First-principles data

| crystal | symmetry | system | method | remark | result | measured |
|---|---|---|---|---|---|---|
| α-FeP₄ | P2₁/c | - | r2SCAN+D4 | - | unit-cell edge length a 4.598 Å; b 13.593 Å; c 6.970 Å; ∠(a, c) 101.56 deg | - |
| Cs₄Ge(P₂Se₆)₂ | Pca2₁ | - | revPBE | it relaxed far from the starting structure | unit-cell edge length a 16.025 Å; b 8.353 Å; c 26.115 Å | a = 14.327, b = 7.62, c = 24.63 Å (293 K, diffraction, on the paper's own axes) |
| MnIrSn | F-43m | - | PBEsol | in its own antiferromagnetic order | magnetic moment per atom 0.00 μB/atom | - |
| β-GaS | P63/mmc | - | OFR2 | - | longitudinal sound velocity 3.58 km/s; transverse elastic wave velocity 2.14 km/s; θD 205 K | Debye temperature 215 K (hexagonal) |
| chalcopyrite CuGaTe2 | I-42d | - | r²SCAN | - | enthalpy of formation -0.34 eV atom⁻¹ | formation enthalpy -168.2 kJ/mol |
| calcite-type FeCO₃ | - | - | HSE06 | - | calculated E_gap 3.77 eV | - |
| A15 V3Sn | Pm-3n | - | revPBE+D3 | - | unit-cell edge length a 4.861 Å | a = 4.984 Å (A15) |
| cotunnite-type SrH₂ | Pnma | - | HSE06+D3 | - | unit-cell edge length a 6.211 Å; b 3.780 Å; c 7.160 Å | a = 6.361, b = 3.857, c = 7.303 Å (293 K, diffraction, on the paper's own axes) |
| Cr2N | P-31m | - | BLYP | - | volume 10.3 A^3/atom | volume 9.97 Å³/atom (diffraction) |
| sulvanite Cu3NbS4 | P-43m | on the r2SCAN structure | an optimally tuned hybrid with spin-orbit coupling | - | calculated minimum direct band gap 3.40 eV | - |
| spessartine (Mn₃Al₂Si₃O₁₂) | - | - | r2SCAN+U | - | C33 309 GPa; C44 93.1 GPa; C66 93.1 GPa | C44 95.2 GPa (spessartite, garnet, single crystal, 298 K, 95 mol% spessartite) |
| sperrylite (PtAs₂) | - | - | B3LYP | - | calculated minimum direct band gap 1.33 eV | - |